Computed values

Task: estimate the LDA result for the (11-20) surface of SiGe [P3m1] (7.9 Å film, hydrogen-capped).
Answer: calculated smallest direct gap 1.135 eV

Q: What does PBE0@PBE give for Pd3P2S8 [P-3m1]?
A: The calculated smallest direct gap is 3.467 eV.

Task: estimate the HSE06 result for a slab model of the (110) surface of InSb (~9 Å thick).
Answer: calculated smallest direct gap 1.310 eV

Task: estimate the HSE06@PBE result for alpha-cristobalite SiO2 [P41212].
Answer: calculated smallest direct gap 7.263 eV
Experiment gives SiO2 (P42/mnm) an optical gap of 8.75 eV (single crystal, 290 K, optical absorption threshold).

Q: What does HSEsol give for a 2D slab of beta-InSe [P63/mmc] (thickness 1 layer)?
A: The calculated smallest direct gap is 2.478 eV.
Experiment gives bulk InSe (P63/mmc) a band gap of 1.28 eV.

Task: estimate the HSE06@PBE result for trigonal Al3Sb2As [P3m1].
Answer: calculated smallest direct gap 0.941 eV

Q: What does HSE06@PBE give for a 2D slab of monoclinic Hf2ZrSe6 [C2/m] (2 ML)?
A: The calculated smallest direct gap is 1.346 eV.

Task: estimate the PBE result for monoclinic Na3Li3Cl4I2 [P2/m].
Answer: calculated smallest direct gap 3.134 eV

Task: estimate the PBEsol result for trigonal MgSiN2(11-20) surface [P3m1] (4.6 Å slab).
Answer: calculated smallest direct gap 1.573 eV
As measured, MgSiN2 (Pna21) has a smallest direct gap of 6.35 eV (film, optical transmittance).

Q: What does HSE06 give for cubic ZnTe [F-43m]?
A: The calculated smallest direct gap is 2.499 eV.
Experiment gives ZnTe (F-43m) a band gap of 2.26 eV (298 K).

Task: estimate the HSE06@PBE result for hexagonal PbCdSSe(10-10) surface [P63mc] (7.1 Å slab).
Answer: calculated smallest direct gap 2.323 eV

Q: What does r2SCAN give for zinc-blende AlSb(1 1 0) surface (11.0 Å slab)?
A: The calculated smallest direct gap is 1.452 eV.
Experiment gives bulk AlSb (F-43m) a smallest direct gap of 2.22 eV (300 K, optical).